We ran PET-OMat-S (machine-learned potential) on the (110) surface of Sr3Cu4Al2 [C2/m] (16.0 Å film) and found that its surface energy per unit area is 0.8 J/m2.
We ran SevenNet-l3i5 (machine-learned potential) on the (100) surface of CoRh4 [No. 12] (11.4 Å slab) and found that its surface energy per unit area is 2.0 J/m2.
When IrPt4Rh3Sc4Zn4 [No. 215] is calculated with PBEsol+DMFT, the maximum dynamically screened moment of a d shell in the paramagnetic state is 0.069 μ_B, the largest instantaneous d-electron local moment is 1.122 μ_B and the quasiparticle mass enhancement is 1.043.
When Cl6K3Sc [No. 148] is calculated with DD-RSH-CAM, the theoretical width of the largest electronic gap close to E_F is 8.773 eV and the theoretical energy gap between occupied and unoccupied states is 8.773 eV.
We ran PBEsol on neutral Va(Fe) in FeTa4Zn [No. 124] (24-atom supercell, referenced to the pure elements) and found that its E_f is 2.5 eV.
We ran r2SCAN on SrTiO3 [R3m] and found that its volume is 12 A^3/atom. As measured, SrTiO3 (Pm-3m) has a volume of 11.91 Å³/atom (diffraction).
We ran r2SCAN on the (001) surface of epsilon-Ti2N [P42/mnm] (6.0 Å film) and found that its work function Φ is 3.1 eV.
We ran r2SCAN+D3(BJ)-ATM on neutral Va(P) (site 4 of 7) in Al5GaInP7 [No. 160] (cell size N_atoms = 42) and found that its theoretical energy gap between occupied and unoccupied states is 0.000 eV.
When the (10-11) surface of Li2SrAg2P2 [R-3m] (11.0 Å film) is calculated with PBEsol, the theoretical band gap is 0.3 eV.
We ran LDA on AsRuSe [No. 14] (remark: doubtful: it includes the strain energy of another functional's geometry) and found that its ΔH_f is -0.5 eV/atom.
When ordered InTe0.25S0.75 [No. 42] is calculated with PET-MAD-S 1.6 (machine-learned potential), the volume is 28 A^3/atom.
When CuRh4 [No. 87] is calculated with MACE-MPA-0 (machine-learned potential), the incompressibility is 236 GPa.